[DFT-HSE06] Ta₂W₅ [#166] (remark: without LO-TO splitting): highest optical phonon frequency at Γ = 211 cm^-1
[DFT-PBEsol] SnSi4O9 [C2], at 4.5 GPa: mean atomic volume = 10.8 Å³/atom
[DFT-HSE06] Co₃Ni₄Pt [#10]: average DOS within approximately ±0.2 eV of the Fermi level = 0.297 states/eV per atom, spin polarization near E_F = -28.63 %, max. atomic spin moment m_s = 2.142 μ_B
[r2SCAN+rVV10] TiZnCd₂In₃ [#12]: mean atomic volume = 21.6 Å³/atom
[DFT-r2SCAN] Ba₄PtPd [#12]: a = 17.16 Å, cell parameter along the b axis = 4.588 Å, unit-cell parameter c = 7.962 Å, ρ_calc = 5.078 g/cc, nearest-neighbor distance averaged over all atoms = 3.136 Å, β angle of the conventional unit cell = 117.4 °
[DFT-HSE06] V₂NbCu₃ [#123], lattice fixed to that of V₂NbIr₃: elastic stiffness coefficient c33 = 161.0 GPa, elastic stiffness coefficient c44 = 72.54 GPa, Poisson's ratio from the Hill-averaged bulk and shear moduli = 0.360, polycrystalline longitudinal sound velocity = 4.928 km s⁻¹, v_t (polycrystal) = 2.302 km s⁻¹, Debye temperature from elastic wave velocities = 319.1 K
[PBEsol+DMFT] Y₂Ti₂Rh₃ [#166], lattice fixed to that of Y₂Hf₂Rh₃: highest long-lived on-site d-electron moment in the paramagnetic (PM) phase = 0.121 μ_B, largest instantaneous d-shell moment m_inst = 1.567 μ_B, mass enhancement m*/m = 1.096
[DFT-PBEsol] Co3Cu3Sn2 [Amm2]: average DOS within approximately ±0.2 eV of the Fermi level = 0.932 states/eV per atom, spin polarization near E_F = -37.14 %, max. atomic spin moment m_s = 0.897 μ_B
[PET-OMAD-S (machine-learned potential)] BeCu₂SiS₄ [#40]: v_t (polycrystal) = 3.291 km s⁻¹, Debye temperature from elastic wave velocities = 431.9 K
[r2SCAN+D3(BJ)] ZrSnSSe₃ [#8], +1.6% biaxial strain parallel to (100): a = 13.81 Å, cell parameter along the b axis = 3.822 Å, unit-cell parameter c = 6.699 Å, ρ_calc = 5.109 g/cc, nearest-neighbor distance averaged over all atoms = 2.629 Å, shortest Sn nearest-neighbour distance = 2.636 Å
[DFT-HSE06] Hf₂Ni₃CuAl₂ [#156], external pressure of 3 GPa: average DOS within approximately ±0.2 eV of the Fermi level = 0.239 states/eV per atom
[DFT-PBEsol] Ag₂AuSb₄ [#12]: mean atomic volume = 24.2 Å³/atom
[EAM (force field)] Ti₂CuAl₂ [#107], +2% biaxial strain parallel to (001): mean atomic volume = 16.4 Å³/atom
[DD-RSH-CAM] ScAl6GaN8 [P3m1], +3.6% uniaxial strain along [0001], other dimensions held: theoretical band gap = 4.43 eV
[PET-OMat-S (machine-learned potential)] Ti₂MoCo [#225]: heat of formation = -0.25 eV atom⁻¹
[TASK] CsPo [#55], (001)-plane biaxial strain: +3%, cell clamped out of plane: conduction-band effective mass = 1.34 m₀
[DFT-PBEsol] Sb₇GaP₂As₆ [#25]: mean atomic volume = 27.4 Å³/atom
[DFT-PBEsol] Cs₂AgRhF₆ [#225]: mean atomic volume = 17.0 Å³/atom
[DFT-HSE06] Y₅Ti₃N₈ [#166]: theoretical band gap = 0.00 eV
[rVV10] C₄H₁₂Br₄FeN [#216]: max. atomic spin moment m_s = 3.673 μ_B, Poisson's ratio from the Hill-averaged bulk and shear moduli = 0.293
[DFT-PBEsol] Mn₃Sn [#223] (remark: not the ground state): mean atomic volume = 13.1 Å³/atom; vs measured: Mn3Sn (P63/mmc): volume = 15.77 Å³/atom (diffraction)
[MGGAC] Sn3VS2Se6 [P3m1]: magnetic moment per atom = 0.09 μB/atom
[PET-OMat-S+D3(BJ) (machine-learned potential)] Hf₃SnS₇Se [#156] (remark: without LO-TO splitting): highest optical phonon frequency at Γ = 358 cm^-1
[DFT-r2SCAN] RbCN [#59]: incompressibility = 15 GPa